DFT results

[WC] nickeline (nickel arsenide) (P6_3/mmc), at p = 2 GPa: mean density of states in a window of roughly ±0.2 eV centred on E_F = 0.545 states/eV per atom, mean Fermi speed = 5.864 10⁵ m/s
[DFT-LDA] GaInZnSe4 (I-4): stiffness matrix element C33 = 62.46 GPa, stiffness matrix element C44 = 29.92 GPa, highest Γ-point phonon frequency of the simulation cell = 259.6 cm^-1, alloy formation enthalpy from the I-4 parent compounds ZnIn2Se4 and ZnGa2Se4 = 0.969 meV/atom, Voigt-Reuss-Hill Poisson ratio ν_VRH = 0.273, v_L (polycrystal) = 3.711 km/s
[MS2] KO3Cl phase II (R3m): calculated band gap = 5.6 eV [experiment: KO3Cl (P21/m): band gap 8.0 eV (reflection and photoemission yield spectra)]
[HSE06@PBE] InGa2AlAs4 (P-4m2): calculated band gap = 1.2 eV
[GGA-PBEsol] AlB2-type zirconium diboride (P6/mmm): cell volume per atom = 10 Å^3/atom [experiment: volume 10.18 Å³/atom (diffraction)]
[PET-OMAD-S (machine-learned potential)] fcc silver: cell volume per atom = 17 Å^3/atom [experiment: volume 17.06 Å³/atom (diffraction)]
[GGA-PBE] wurtzite ZnO (P63mc), -2.4% biaxial strain in the (0001) plane, other dimensions held: energy relative to the unstrained structure = 14.28 meV/atom, average in-plane normal stress (+ tensile, − compressive) = -7.830 GPa
[GGA-PBE] NaI (Fm-3m): cell volume per atom = 35 Å^3/atom [experiment: volume 33.90 Å³/atom (diffraction)]
[GGA-PBEsol] Ni3CdN (Pm-3m), +3% biaxial strain in the (001) plane, other dimensions held: c-axis resistivity–mean free path product = 13.03 10⁻¹⁶ Ω m², energy relative to the unstrained structure = 27.10 meV/atom, average in-plane normal stress (+ tensile, − compressive) = 12.04 GPa
[GGA-PBEsol] antifluorite potassium telluride: electron band mass = 0.29 m_e
[GGA-PBEsol] ZnMgSe2 (R3m): lattice constant a = 4.084 angstrom, c = 20.13 angstrom, D_calc = 4.242 g/cm3, mean distance to the closest neighbouring atom = 2.473 angstrom
[GGA-PBE] TaN (P-62m): cell volume per atom = 12 Å^3/atom [experiment: volume 11.34 Å³/atom (diffraction)]